1. paraelectric LiNbO3 [R-3c]: DFT (r2SCAN) size of the Nb NMR quadrupolar coupling CQ 4.18 MHz, highest-frequency Nb NQR line 0.697 MHz, principal EFG component Vzz at the O site 1.11 ×10²¹ V/m², (Vxx − Vyy)/Vzz at the O site 0.20, size of the O NMR quadrupolar coupling CQ 0.690 MHz, highest-frequency O NQR line 0.205 MHz; vs experiment: LiNbO3 (R3c): quadrupole coupling 22.02 MHz (for Nb, for ⁹³Nb)
2. YMg9Zn3 intermetallic [No. 12]: DFT (r2SCAN) formation enthalpy -0.11 eV atom⁻¹
3. KVTeO5 [No. 14]: r2SCAN shifted to the HSE06 gap direct absorption onset at α = 1 μm⁻¹ 4.54 eV, computed absorption onset energy minus bandgap 0.00 eV, direct absorption onset at α = 10 μm⁻¹ 4.64 eV, direct-transition absorption coefficient α(589 nm) 0.00 per μm, ideal solar cell efficiency for a 0.5 μm thick absorber with direct absorption only 0.0 %
4. cobalt tin antimonide CoSnSb [No. 216]: DFT (r2SCAN) imaginary part of the interband dielectric function at 3 eV 14, imaginary part of the interband dielectric function at 5 eV 7.8